Calculated properties

1. rutile SnO₂: HSE06 (remark: doubtful: two programs disagree under PBEsol) theoretical lowest direct bandgap 2.902 eV; vs lab value: band gap = 3.6 eV (300 K, optical)
2. W₂ZnC (space group R3̄m, No. 166): vdW-DF density of states N(E) averaged over approximately EF ± 0.2 eV 0.516 states/eV per atom, mean carrier speed at the Fermi energy 3.859 10⁵ m/s
3. MoCo₃ (space group Pmmn, No. 59): PBEsol reflectivity at 589 nm 68.14 %, refractive index at a wavelength of 589 nm 4.940, absorption index k at 589 nm 5.170, refractive index at a wavelength of 193 nm 0.875, absorption index k at 193 nm 2.376
4. y-Y₂Si₂O₇, biaxial ε∥ = -1%, (010) plane: HSE06 theoretical lowest direct bandgap 7.245 eV
5. Ag3Ni2F7 (space group I4/mmm), at 16 GPa: PBEsol net magnetic moment μ 0.33 μ_B/atom
6. Sc₆AlSn (space group P4/mmm, No. 123), [001]–[100] shear strain: +1.5%: HSE06 theoretical band gap Eg 0.00 eV
7. Cs2CrBr6 (space group Fm-3m), +3% uniaxial strain along [110], other dimensions held: PBEsol theoretical band gap Eg 0.00 eV
8. WCuAl (space group Imma, No. 74): LDA density of states N(E) averaged over approximately EF ± 0.2 eV 0.325 states/eV per atom
9. CHN₅O₃ (space group Cc, No. 9), -0.8% uniaxial deformation along [001]: rVV10 (remark: doubtful) hole effective mass mh* harmonically averaged over directions 4.290 m0
10. PdPtGe₂S₆ (space group Cm, No. 8): PBEsol+DMFT highest long-lived on-site d-electron moment in the paramagnetic (PM) phase 0.000 μB, largest instantaneous d-shell moment m_inst 0.823 μB
11. LaGa2 (space group Fd-3m): mBEEF formation enthalpy -0.65 eV atom⁻¹; vs lab value: LaGa2 (P6/mmm): formation enthalpy = -207 kJ/mol (298.15 K, liquid gallium solution calorimetry)
12. normal spinel Mg2SnO4 (space group Fd-3m): PBEsol static relative permittivity 9.7; vs lab value: Mg2SnO4 (alloy, Fd-3m): static permittivity = 7.6 (microwave cavity)